First-principles data

With BLYP, we obtain for wolframite nickel tungsten oxide (remark: without LO-TO splitting) a highest phonon wavenumber at q = 0 (without LO–TO splitting) of 801 cm^-1. Measurements on it find a highest zone-centre phonon of 892 cm⁻¹ (monoclinic wolframite, single crystal, 300 K, polarized Raman scattering).
With PBE+D3, we obtain for InTe (Fm-3m) (remark: without LO-TO splitting) a highest phonon wavenumber at q = 0 (without LO–TO splitting) of 91 cm^-1.
With vdW-DF-cx, we obtain for monoclinic digallium trisulfide (Cc) (remark: without LO-TO splitting) a highest phonon wavenumber at q = 0 (without LO–TO splitting) of 388 cm^-1. In the lab, it shows a highest zone-centre phonon of 407 cm⁻¹ (powder, Raman scattering).
With HSE06, we obtain for 2H-tungsten(IV) selenide (P6$_{3}$/mmc) (remark: without LO-TO splitting) a highest phonon wavenumber at q = 0 (without LO–TO splitting) of 319 cm^-1. Experiment gives it a highest zone-centre phonon of 310 cm⁻¹ (resonant Raman scattering).
Calculations on caesium hexafluorohafnate (P$\bar{3}$m1) with MS2 (remark: without LO-TO splitting) yield a highest phonon wavenumber at q = 0 (without LO–TO splitting) of 589 cm^-1.
Calculations on Nb$_{2}$CAs MAX phase with rVV10 (remark: without LO-TO splitting) yield a highest phonon wavenumber at q = 0 (without LO–TO splitting) of 581 cm^-1.
Calculations on ilmenite nickel titanium trioxide with r2SCAN+D4 (remark: without LO-TO splitting) yield a highest phonon wavenumber at q = 0 (without LO–TO splitting) of 699 cm^-1. When it is measured, the highest zone-centre phonon is 705 cm⁻¹ (powder, Raman spectroscopy).
With rev-vdW-DF2, we obtain for 2H-SnS2 (P-3m1) (remark: without LO-TO splitting) a highest phonon wavenumber at q = 0 (without LO–TO splitting) of 327 cm^-1. Measurements on it find a highest zone-centre phonon of 339 cm⁻¹ (single crystal, room-temperature far-infrared reflectivity).
With PBE+D3, we obtain for lithium fluoride (remark: without LO-TO splitting) a highest phonon wavenumber at q = 0 (without LO–TO splitting) of 309 cm^-1. As measured, it has a highest zone-centre phonon of 305.2 cm⁻¹.
With r2SCAN+rVV10, we obtain for KEuGeS$_{4}$ (P2$_{1}$) (remark: without LO-TO splitting) a highest phonon wavenumber at q = 0 (without LO–TO splitting) of 408 cm^-1.
With PBE0, we obtain for CsCl-type caesium iodide (Pm$\bar{3}$m) (remark: without LO-TO splitting) a highest phonon wavenumber at q = 0 (without LO–TO splitting) of 49 cm^-1. Experimentally, it has a highest zone-centre phonon of 63.71 cm⁻¹ (measured phonon dispersion).
Calculations on LiTi$_{2}$O$_{4}$ spinel with PBE (remark: without LO-TO splitting) yield a highest phonon wavenumber at q = 0 (without LO–TO splitting) of 615 cm^-1. In experiments on LiTi2O4 (Fd-3m), the highest zone-centre phonon is 625.4 cm⁻¹ (film, 294 K, polarised Raman scattering).